Computed values

Compound  Space group  Case  Theory  Remark  Result  expt.
triclinic AsTeS2  P1, triclinic  -  r2SCAN+D4  -  net magnetic moment 0.00 μB/atom  -
tetragonal Ca2Sr2As2O  I4/mmm, tetragonal  -  DFT-r2SCAN  -  volume 24.6 Å³/atom  -
Zr3GaC4  Pm-3m  (310) surface  DFT-r2SCAN  -  surface energy 1.44 J/m2  -
rocksalt yttrium monoselenide  -  -  r2SCAN with the coupling to phonons  -  Sommerfeld coefficient γ in r2SCAN, with any correction for spin-orbit coupling 4.60 mJ/(mol K²)  -
NaMgAs  P4/nmm  -  DFT-r2SCAN  -  formation energy -0.79 eV/atom  -
triclinic Li3V2H2P4O16  P1, triclinic  -  r2SCAN+U  the magnetic order is undecided  largest atomic moment 1.53 μB; magnetisation 0.13 T; lead of parallel spins over the best other order 1 meV per magnetic atom  -
sanmartinite (zinc tungsten oxide)  -  -  r2SCAN+rVV10  -  volume 10.9 Å³/atom  volume = 11.03 Å³/atom (diffraction)
monoclinic Cu3Pd4 (101)  C2/m, monoclinic  -  DFT-r2SCAN  -  work function 4.86 eV  -
orthorhombic Nb3TiC4  Cmmm, orthorhombic  -  DFT-r2SCAN  -  resistivity at 300 K of a square wire 8 nm wide in r2SCAN, with any correction for spin-orbit coupling 27.2 μΩ cm; Drude lifetime of the electrons at 300 K in r2SCAN, with any correction for spin-orbit coupling 5.3 fs; phonon-limited resistivity at 77 K by Ziman's formula in r2SCAN, with any correction for spin-orbit coupling 2.20 μΩ cm; plasma energy in r2SCAN 6.46 eV; rise of the phonon-limited resistivity with temperature at 300 K in r2SCAN, with any correction for spin-orbit coupling 0.430 % per K; ratio of the highest to the lowest resistivity by direction in r2SCAN, with any correction for spin-orbit coupling 1.01  -
SrCaYBiO6  P21  (001) surface  DFT-r2SCAN  -  surface energy 1.15 J/m2  -
Mn2VO5  C2/c  -  Slack's formula on r2SCAN+U's elastic constants  -  lattice thermal conductivity at 300 K by Slack's formula 5.7 W/(m K)  -
orthorhombic W2VNb  Immm, orthorhombic  -  DFT-r2SCAN  -  bulk modulus 248 GPa  -